Sn4MgS5 (R-3m, rhombohedral) by DFT (r2SCAN) → atomic volume 23.3 Å³ per atom
hcp aluminum (P6_3/mmc, hexagonal) by PET-OMAD-S (machine-learned potential) → atomic volume 16.3 Å³ per atom [expt.: Al (Fm-3m): volume = 16.41 Å³/atom (diffraction)]
YCo4Ga (F-43m, cubic), -3% [001] uniaxial strain by DFT (r2SCAN) → atomic volume 14.0 Å³ per atom
ScPd2Ga (P4/mmm, tetragonal) by SCAN → atomic volume 16.0 Å³ per atom [expt.: ScPd2Ga (Fm-3m): volume = 15.97 Å³/atom (diffraction)]